| crystal | space group | case | method | remark | calculated E_g (direct) [eV] | measured |
|---|---|---|---|---|---|---|
| KOH | P2_1/c | - | HSE06+D3 | - | 5.84 | - |
| RbAg2SbS4 | P3221 | - | HSE06, corrected for spin-orbit coupling | - | 1.95 | - |
| YbB6 | Pm-3m | - | B3LYP | - | 0.42 | band gap 0.3 eV (approximate, B 2p to Yb 5d) |
| Na2Ta4O11 | R-3c | on the r2SCAN structure | mBJ | - | 5.00 | smallest direct gap 4.5 eV (powder, UV-vis diffuse reflectance) |
| delafossite CuInO2 | R-3m | - | HSEsol | - | 2.72 | - |
| trigonal LiNbO3 | - | - | revPBE | - | 3.62 | smallest direct gap 3.9 eV (single crystal, 298 K, direct transition) |
| spinel Er2CdS4 | - | - | DFT-HSE06 | 4f levels left out | 2.11 | band gap 1.8 eV (spinel) |
| chalcopyrite AgInSe2 | - | - | DFT-r2SCAN | - | 0.39 | band gap 1.24 eV (chalcopyrite, direct) |
| tetragonal SrC2 | - | - | optB86b-vdW | - | 2.40 | - |
| iron molybdenum oxide Fe2Mo3O8 | P6_3mc | - | r2SCAN0 | - | 2.98 | band gap 1.0 eV (polar hexagonal A2Mo3O8 (kamiokite type), single crystal, optical transmittance) |
| wurtzite-stannite Li2CdGeS4 | - | structure from r2SCAN relaxation | G0W0 from PBE | - | 3.80 | optical gap 3.1 eV (at an unstated temperature, by diffuse reflectance) |
| Cs2Cd3Te4 | Ibam | - | DFT-HSE06 | - | 2.46 | band gap 2.45 eV (direct) |
| beta-AgI | - | at the r2SCAN+rVV10 geometry | HSE06 with spin-orbit coupling | - | 2.25 | band gap 2.8 eV |
| bixbyite Sc2O3 | - | structure from r2SCAN relaxation | mTASK | - | 5.51 | band gap 6.3 eV |
| α-Bi2O2(SeO3) | - | - | DFT-r2SCAN | - | 3.51 | - |
| gallium molybdenum sulfide GaMo4S8 | F-43m | - | HSE06+D3 | - | 1.03 | - |
| RbBiGeS4 | P2_1/c | at the r2SCAN+rVV10 geometry | G0W0 from r2SCAN | - | 3.07 | - |
| KAg11V4O16 | Pbca | - | r2SCAN+D4 | - | 1.12 | - |
| perovskite BaZrS3 | Pnma | - | DFT-HSE06 | - | 1.82 | band gap 1.92 eV (single crystal, 295 K, band-to-band photoluminescence) |
| strontium gallium oxide SrGa2O4 | P2_1/c | - | DFT-HSE06 | - | 4.92 | - |
| marcasite-type OsAs2 | - | - | r2SCAN, corrected for spin-orbit coupling | - | 1.00 | - |
| rubidium silver vanadium sulfide Rb2AgVS4 | Fddd | at the r2SCAN+rVV10 geometry | PBE0 | - | 3.21 | - |
| B-type Sm2O3 | - | structure from r2SCAN relaxation | r2SCANh | 4f levels left out | 5.22 | Sm2O3 (B-form, C2/m): optical gap 5.04 eV (film, 298 K, UV absorption edge) |
| barium vanadium oxide Ba3V4O13 | C2/c | - | DFT-PBEsol | - | 3.07 | - |
| Cr2(SO4)3 | R-3 | - | r2SCAN+U | - | 3.30 | - |
| ZrSeS | P3m1 | on the r2SCAN+rVV10 structure | PBE0 | - | 2.69 | - |
| cassiterite (SnO2) | - | structure from r2SCAN relaxation | QSGW with the vertex | - | 4.08 | band gap 3.5 eV (approximate) |
| BaTe4O9 | C2/c | - | r2SCANh | - | 4.40 | - |
| calcite-type FeCO3 | - | - | DFT-PBE | - | 0.33 | - |
| Mn2SiO4 | Pnma | - | LAK | - | 2.48 | - |
| cubic Ag3PO4 | - | - | DFT (LDA) | - | 0.22 | - |
| Ba3Bi2TeO9 | P-3c1 | structure from r2SCAN relaxation | G0W0 from PBE | - | 3.55 | - |